ScZrTi2P2 (space group I4mm); HSE12s; average DOS within approximately ±0.2 eV of the Fermi level 0.523 states/eV per atom
ordered Sc0.6Ga0.4N, film with its surfaces parallel to the (001) planes, about 8 Å thick ({110} on the underlying cubic axes), with Sb for the outermost N; MVS; E_vac − EF 4.91 eV
barium titanate (space group C2/m); MACE-MPA-0 (machine-learned potential); mean atomic volume 17.1 A^3/atom; vs experiment: BaTiO3 (R3m): volume = 12.84 Å³/atom (diffraction)
Ga3B5N7As (space group R3m), Be substituting for B (site 3 of 5), 20% Be; r²SCAN; average DOS within approximately ±0.4 eV of the Fermi level 0.144 states/eV per atom
Mg2AgInSe4 (space group Cm), (010) surface, 6.4 Å film; BLYP; theoretical smallest valence-to-conduction band gap at the same k-point 0.998 eV
Ga2Cu2Y(100) (space group P4/nmm), 4.0 Å film; HSE06; theoretical Eg 0.00 eV
La2RbCsO4 (space group P-6m2); HSE06; theoretical max. energy gap near EF 4.386 eV; theoretical occupied-unoccupied gap 4.386 eV
MoTa2 (space group P-3m1); r2SCAN+SOC; average DOS within approximately ±0.4 eV of the Fermi level 0.956 states/eV per atom
GaPd7As2(100) (space group I4/mmm), 7.9 Å film; GGA-PBEsol; theoretical Eg 0.00 eV
TiZr3SeTe7 (space group P3m1), neutral antisite selenium on the tellurium sublattice (site 7 of 7), 36-atom cell, from the pure elements; r2SCAN+D3(BJ)-ATM; formation enthalpy -0.44 eV
MoTa6(101) (space group I4/mmm), 9.6 Å film; r²SCAN; surface energy σ 2.92 J/m^2
Mn3B2 (space group P4/mbm); PET-OMat-S (machine-learned potential); elastic modulus C44 194.7 GPa; νH 0.219; aggregate compressional wave velocity VP 7.894 km/s; isotropic aggregate VS 4.734 km/s; elastic Debye temperature θD 753.3 K
Mn2Rb3Br7 (space group I4/mmm), neutral rubidium-site vacancy (12-fold site), 24-atom cell; r²SCAN (remark: not the ground state); net spin magnetic moment per cell 19 μ_B; maximum site-projected spin moment 4.491 μ_B
CaRuPtSi2 (space group I-4m2), Al substituting for Si, 1 in 10; HSE06 (remark: doubtful: it includes the strain energy of another functional's geometry); substitutional energy 0.45 eV
Zn3Cu2Au4(010) (space group C2/m), 3.8 Å film; HISS (remark: doubtful); average DOS within approximately ±0.2 eV of the Fermi level 0.285 states/eV per atom
Pd3Sc2Mg (space group P4/mmm); HSE06 (remark: doubtful: it includes the strain energy of another functional's geometry); formation energy -1.00 eV per atom
Nb2Te (space group P4/nmm), two-dimensional crystal, 2 layers; LDA; average DOS within approximately ±0.2 eV of the Fermi level 0.731 states/eV per atom
GaY2Si2(100) (space group Immm), 8.0 Å film; HSE06 (remark: doubtful: it includes the strain energy of another functional's geometry); surface energy σ 1.37 J/m^2
Ga9Ag2Mg3 (space group C2/m), copper-on-silver substitution, 1 in 4; GGA-PBEsol; average DOS within approximately ±0.4 eV of the Fermi level 0.295 states/eV per atom
Co2BaSi2 (space group I4/mmm); v2-sregTM; average DOS within approximately ±0.2 eV of the Fermi level 0.349 states/eV per atom
La3TiPd12 (space group P4/mmm), Hf substituting for La (site 1 of 2), 1 in 6; r2SCAN+SOC; substitutional energy -0.22 eV
corundum-type V2O3 (space group R-3c), (10-11) surface, 7.9 Å film; BEEF-vdW; theoretical Eg 0.00 eV; vs experiment: bulk V2O3 (phase not stated): band gap = 0.6 eV (approximate, insulating phase below about 150 K)
InAgZr2 (space group P4/mmm); r2SCAN+rVV10; average DOS within approximately ±0.2 eV of the Fermi level 0.754 states/eV per atom; average Fermi velocity 4.012 10⁵ m/s
SnIrMnTi (space group F-43m); GGA-PBEsol (remark: without LO-TO splitting); top zone-centre optical mode 240 cm^-1
PtLa2Se(11-20) (space group P63/mmc), 4.1 Å film; GGA-PBEsol; surface energy σ 0.94 J/m^2
Cs2P2MnSe6 (space group P21/c); r²SCAN; maximum site-projected spin moment 4.545 μ_B
Zr3N (space group R-3c), neutral N vacancy, 32-atom cell, N-rich; GGA-PBEsol; formation enthalpy 4.11 eV
ordered SrSe0.8Te0.2(001) (space group I4/m), 9.4 Å film; HSEsol (remark: doubtful: it includes the strain energy of another functional's geometry); surface energy σ 0.38 J/m^2
Na15RbCs2As6 (space group P31m); HSE06; theoretical Eg 0.39 eV
Al2Ga2Mg(100) (space group I4/mmm), 4.1 Å film; r2SCAN+SOC (remark: doubtful); average DOS within approximately ±0.2 eV of the Fermi level 0.343 states/eV per atom
HgMnK2Cl6(110) (space group P-1), 14.4 Å film; GGA-PBEsol (remark: not the ground state); magnetization M 0.50 μ_B/atom
Hg2CdSeTe2 (space group I-4m2), bismuth-on-tellurium substitution, 1 in 10; GGA-PBEsol (remark: doubtful); net spin magnetic moment per cell 0.455 μ_B; maximum site-projected spin moment 0.072 μ_B